First-principles data

SevenNet-l3i5 (machine-learned potential) gives La4Ni5PtMn2Si8 in I-42m a V/N of 16.5 Å^3/atom.
PET-MAD-S 1.6 (machine-learned potential) gives a neutral Pd vacancy (4-fold site) in Y2Pd3CuGa4 in P-4m2 (30-atom cell, from the pure elements) (remark: doubtful: it relaxed to a cell whose proportions differ from the given one's by over 8%) an E_form of 1.07 eV.
Experiment gives MgTiO3 (R-3) a formation enthalpy of -1570 kJ/mol (298 K, Kubaschewski's thermochemical tables). PBEsol predicts that LiNbO3-type MgTiO3 in R3c has a heat of formation of -3.02 eV per atom.
PBEsol predicts that Mo_Ti (site 3 of 4) in Ti4Nb3VN8 in Cm (1 of 12 replaced) has a substitution energy E_sub of 3.17 eV.
HSE06 predicts that BaRuSbO6 in P312 has a calculated largest energy gap near the Fermi level of 1.942 eV, a calculated ε(lowest unoccupied) − ε(highest occupied) of 1.942 eV and a maximum local spin moment of 2.143 μB.
MGGAC gives Mn in P6/mmm a near-Fermi-level density of states (DOS, window half-width ≈ 0.4 eV) of 1.194 states/eV per atom.
MS-PBEl gives neutral N_i in Zr3Mo3N4 in R32 (40-atom supercell) a near-Fermi-level density of states (DOS, window half-width ≈ 0.4 eV) of 0.467 states/eV per atom.
rVV10 predicts that a sheet of In4S3Se3 in Pm (1-layer-thick film) has a heat of formation of -0.47 eV per atom.
PBEsol predicts that H substituting for O (site 3 of 4) in Sr2GeO4 in P21/c (1 in 16) has a total magnetization of the cell of 1 μB and a maximum local spin moment of 0.141 μB.
In experiments on SnO2 (P42/mnm), the band gap is 3.7 eV (n-type). HSE12 gives rutile SnO2 a calculated largest energy gap near the Fermi level of 3.384 eV and a calculated ε(lowest unoccupied) − ε(highest occupied) of 3.384 eV.
As measured, TiNiSi (Pnma) has a volume of 13.19 Å³/atom (diffraction). MACE-MPA-0 (machine-learned potential) gives half-Heusler TiNiSi a V/N of 14.4 Å^3/atom.
PBEsol+DMFT predicts that Li substituting for Cu (6-fold site) in Ni3Cu3S8 in R-3m (1 in 6) has a highest long-lived on-site d-electron moment in the paramagnetic (PM) phase of 0.119 μB and a largest unscreened (instantaneous) d-shell local moment of 1.123 μB.
PBEsol predicts that Pb_In (12-fold site) in BaPt4In6 in P-6m2 (1 of 18 replaced) has a near-Fermi-level density of states (DOS, window half-width ≈ 0.4 eV) of 0.359 states/eV per atom.
r2SCAN-L gives Rb4I3BrF4 in Amm2 (remark: doubtful: it includes the strain energy of another functional's geometry) a mixing energy relative to RbIF and RbBrF in the I4/mmm structure of -3.631 meV/atom.
LDA gives the (11-20) surface of Rb2AgRhCl6 in P-3m1 (10.4 Å film) (remark: doubtful: it includes the strain energy of another functional's geometry) a specific surface energy of 0.24 J/m2.
PBEsol gives Cd4ZnSTe4 in R3m a frequency of the lowest Γ-point optical mode (negative values denote imaginary frequencies) of 21.63 cm⁻¹.
r²SCAN gives BaMgPtGe2 in I-4m2 a heat of formation of -0.66 eV per atom.
r²SCAN predicts that a (10-10)-oriented Sc2Co3Si surface in P63/mmc (8.6-Å-thick slab) (remark: doubtful) has a WF of 3.65 eV.
r²SCAN gives a (101)-oriented MgZr5Zn4 surface in P4/mmm (13.0-Å-thick slab) a specific surface energy of 1.78 J/m2.
mTASK predicts that La_Ta in rhombohedral Ba2BiTaO6 (1 of 4 replaced) (remark: doubtful) has a total magnetization of the cell of 2.001 μB.
PBEsol predicts that TiCo5 in Cm has a ρ of 8.674 g cm⁻³, an average nearest-neighbor distance ⟨d_NN⟩ of 2.414 Å and an average nearest-neighbor distance around Ti (CN = 12) of 2.522 Å.
r2SCAN+D3(BJ)-ATM predicts that a sheet of PtV2Te6 in C2/m (1-layer-thick film) has a near-Fermi-level density of states (DOS, window half-width ≈ 0.2 eV) of 0.451 states/eV per atom, a spin polarization near the Fermi level of 49.20 % and a maximum local spin moment of 1.731 μB.
HSE06 predicts that Ir4As4Te3Se in R3 has a ρ of 11.12 g cm⁻³, an average nearest-neighbor distance ⟨d_NN⟩ of 2.506 Å, a lattice parameter a of 8.617 Å, a cell parameter along the c axis of 10.66 Å, an average nearest-neighbor distance around Te (CN = 4) of 2.598 Å and an average nearest-neighbor distance around Se (CN = 4) of 2.555 Å.
HSE06 gives a (010)-oriented PbSnS2 surface in C2/m (4.1-Å-thick slab) (remark: doubtful: it includes the strain energy of another functional's geometry) a specific surface energy of 0.08 J/m2.